According to r2SCAN, MgCdHg2Se4 (space group P-1) (+2.4% biaxial strain in the (010) plane, other dimensions held) has a hole effective mass (harmonic mean over directions) of 0.837 m_e, a strain energy Es of 4.384 meV/atom and an avg. in-plane stress (+ = tension) of 1.113 GPa.
At the PBEsol level, KUCuS3 (space group Cmcm) (+1% uniaxial strain along [001]) shows a longest center-to-vertex distance in the Cu coordination polyhedron of 2.338 Å and an avg. transverse strain εT of -0.216 %.
According to MACE-MPA-0 (machine-learned potential), InPt7 (space group No. 225) has a heat of formation of -0.2 eV/atom.
At the r2SCAN level, V2WCN2 (space group No. 69) (constrained to the CrV2CN2 lattice) shows a calculated band gap of 0.0 eV.
At the MS1 level, ordered Cu2CdSi0.5Ge0.5S4 (space group No. 38) shows a hole effective mass (harmonic mean over directions) of 0.519 m_e.
According to r2SCAN, PbTiGeO5 (space group C2/c) (at 4 GPa) (remark: doubtful: two programs disagree under PBEsol) has a shortest O–neighbor distance in the first coordination shell of 1.755 Å.
At the LAK level, TaFePb2O6 (space group No. 25) (+2% [001] uniaxial strain, lateral dimensions fixed) (remark: not the ground state) shows a max. atomic spin moment ms of 4.149 μB. Experimentally, unstrained TaFePb2O6 (alloy, R3m) has an ordered moment of 3.08 μB (for Fe, 10 K, neutron powder diffraction).
At the LAK level, TiMoCSi (space group No. 160) (at 3 GPa) shows a mean density of states in a window of roughly ±0.2 eV centred on EF of 0.720 states/eV per atom and an average Fermi velocity of 3.650 10⁵ m/s.
At the rigid-ion Morse (force field) level, MgCa2BaSi2O8 (space group No. 164) shows an average volume per atom of 13 Å³/atom. Measurements on MgCa2BaSi2O8 (P-3) find a volume of 12.38 Å³/atom (diffraction).
At the PBEsol level, Fe4PtZr5 (space group No. 123) (antiferromagnetic order between adjacent (100) planes) shows a mean density of states in a window of roughly ±0.4 eV centred on EF of 0.769 states/eV per atom, a max. atomic spin moment ms of 0.000 μB and an energy difference E − E(FM start) of -3.11 meV per Fe atom.
At the PBEsol+DMFT level, KCo2Se2 (space group I4/mmm) shows a largest lasting magnetic moment of any d shell in the paramagnetic regime of 0.650 μB, a maximum instantaneous local moment of a d shell of 1.580 μB and an effective mass enhancement of 1.883.
According to r2SCAN, ordered Sb2Se0.5S0.5 (space group No. 164) (remark: doubtful: it includes the strain energy of another functional's geometry) has a heat of formation of -0.1 eV/atom.
At the SG4 level, Ti4Sn3SrO12 (space group No. 38) (-1.5% uniaxial deformation along [010]) (remark: doubtful) shows a conduction-band effective mass of 1.26 m_e.
According to HSE06, delafossite InCuO2 (space group No. 166) (shear strain of +3% between the [1-100] and [11-20] directions) has a conduction-band effective mass of 0.46 m_e.
According to HSE06, CaHfCl6 (space group R-3) has a density of 3.205 g/cm3, a mean NN distance of 2.486 Å, a cell parameter a of 6.571 Å, a c lattice constant of 17.93 Å and a mean bond length between the Hf site and its 6 nearest neighbours of 2.446 Å.
At the DD-r²SCANH level, InPd2Zr2As (space group No. 122) shows a calculated Eg^dir of 0.735 eV.
According to rSCAN, BaSc2FeO6 (space group R-3) (remark: doubtful: it includes the strain energy of another functional's geometry) has a heat of formation of -2.8 eV/atom.
At the HSE06 level, CdRb2GeSe4 (space group No. 5) shows a calculated band gap of 1.8 eV.
According to PET-OMat-S (machine-learned potential), ordered Y2Ga0.5Al0.5N3 (space group No. 12) has a softest optical mode frequency at q = 0 (negative if unstable) of -145.9 1/cm.
According to LDA, V3Cr3RhGa (space group R3) has a mean density of states in a window of roughly ±0.2 eV centred on EF of 1.489 states/eV per atom.
At the HSE06 level, Sc2Mg2O5 (space group No. 194) (-4.5% uniaxial deformation along [1-100]) shows a calculated band gap of 4.5 eV.
According to HSE06, WAg4O5 (space group No. 87) has a calculated band gap of 0.8 eV.
At the vdW-DF-cx level, GaCo6Fe5 (space group No. 65) shows a mean density of states in a window of roughly ±0.4 eV centred on EF of 0.821 states/eV per atom, an electron spin polarization in an energy window around EF of -60.40 % and a max. atomic spin moment ms of 2.706 μB.
According to PBEsol, ordered CaMg0.5Hg0.5As2 (space group No. 119) has a mean density of states in a window of roughly ±0.2 eV centred on EF of 0.183 states/eV per atom.